Calculated properties

costibite (cobalt antimony sulfide), (100) slab, 5.4 Å film by PBEsol -> net magnetic moment 0.1 μB/atom
Mo$_{2}$P$_{4}$TaW (space group Amm2, orthorhombic), neutral Mo vacancy defect (site 1 of 2), 24-atom cell, from the pure elements by PET-OMat-S (machine-learned potential) -> formation energy 2.3 eV
ordered Ge$_{0.5}$Si$_{0.5}$O$_{2}$(010) (space group Cmmm, orthorhombic), 12.3 Å film by PBE -> surface energy 0.9 J/m2
CdHg2Se3 (space group C2), neutral Se vacancy (3-fold site), 24-atom cell by PBEsol -> mean outward shift of the defect site's first shell of neighbours -0.137 Å, largest shift of a host atom 0.926 Å
body-centered cubic molybdenum(111), 4.5 Å film by PET-MAD-S 1.6 (machine-learned potential) -> surface energy 3.3 J/m2; vs measured: Mo (bcc, Im-3m): mean surface energy 2.2 J/m²
SiTi$_{2}$Zn(110) (space group Pmmm, orthorhombic), 6.7 Å film by PBEsol -> work function 4.3 eV
SSnTe (space group P3m1, trigonal), two-dimensional crystal, 3 layers by PBE+D3(BJ) -> mean distance to the nearest neighbour 2.734 Å, height between the outermost atoms 15.54 Å, mean spacing of the layers 6.111 Å
ordered ZrSe$_{1.5}$S$_{0.5}$ (space group Cm, monoclinic), two-dimensional crystal, 1 layer by PBE+D3(BJ) -> calculated band gap 0.4 eV
Li$_{3}$PS$_{4}$ (lithium thiophosphate) (space group I$\bar{4}$2m, tetragonal), (100) slab, 11.1 Å film by PBEsol -> electron affinity 3.5 eV
B1 calcium telluride by LDA -> highest zone-centre vibration of the computed cell 182.8 cm⁻¹
NbS$_{2}$ScSe$_{2}$ (space group P3m1, trigonal) by PBE+D3(BJ) -> lattice constant a 3.423 Å, lattice constant c 12.01 Å
ordered Hf$_{0.75}$Zr$_{0.25}$O$_{2}$ (space group I$\bar{4}$2m, tetragonal), substitutional Ti impurity at the Hf site (site 1 of 2), 1 in 6 by PBEsol -> lattice constant a 5.022 Å, lattice constant c 10.32 Å, mean distance from the doped site to its 4 nearest neighbours 1.879 Å, change in volume per atom -0.259 %
C$_{6}$Li (space group Cmmm, orthorhombic), substitutional N impurity at the C site, 1 in 24 by PBE -> lattice constant a 4.316 Å, lattice constant b 7.476 Å, lattice constant c 3.771 Å, mean distance from the doped site to its 3 nearest neighbours 1.437 Å, change in volume per atom 0.159 %
Bi$_{4}$La$_{3}$Pt$_{3}$ (space group I$\bar{4}$3d, cubic), neutral Pt on the Bi site, 40-atom cell, from the pure elements by r2SCAN -> formation energy 0.9 eV
MnS (manganese sulfide) (space group R$\bar{3}$m, rhombohedral), neutral S interstitial, 28-atom cell by PBE -> calculated widest gap near the Fermi level 0.618 eV, calculated gap between filled and empty levels 0.618 eV
Au$_{2}$CuSn$_{3}$ (space group P$\bar{3}$m1, trigonal) by RPBE -> density of states within about 0.4 eV of the Fermi level 0.362 states/eV per atom
Li$_{2}$NbO$_{6}$Ta (space group R$\bar{3}$, rhombohedral) by SevenNet-l3i5+D3(BJ) (machine-learned potential) -> elastic constant C44 90.77 GPa, Poisson's ratio (Hill average) 0.257, longitudinal speed of sound in a polycrystal 6.527 km/s, transverse speed of sound in a polycrystal 3.734 km/s, elastic Debye temperature 559.1 K
Mg$_{5}$Se$_{6}$Te$_{2}$Zn$_{3}$ (space group P1, triclinic) by LDA (remark: doubtful) -> hole mass (harmonic mean over directions) 0.391 m_e
ordered Pt$_{2}$Ge$_{0.5}$Si$_{0.5}$ (space group C2/m, monoclinic) by r2SCAN -> density of states within about 0.4 eV of the Fermi level 0.245 states/eV per atom
PtTe (space group R$\bar{3}$m, rhombohedral) by PBEsol -> volume 22 Å³/atom; vs measured: volume 22.65 Å³/atom (diffraction)
epsilon-FeSi-type nickel monosilicide(001), 4.5 Å film by r2SCAN -> work function 4.8 eV; vs measured: NiSi (Pnma): work function 4.82 eV
Tl2BiSbSe4 (space group C2/m), (010) surface, 4.2 Å film by PBEsol -> surface energy 0.2 J/m2
CoNiSi$_{4}$ (space group P4/mmm, tetragonal) by PBE -> bulk modulus 166 GPa
In$_{4}$Sn(010) (space group C2/m, monoclinic), 5.3 Å film by LDA (remark: doubtful: it includes the strain energy of another functional's geometry) -> surface energy 0.6 J/m2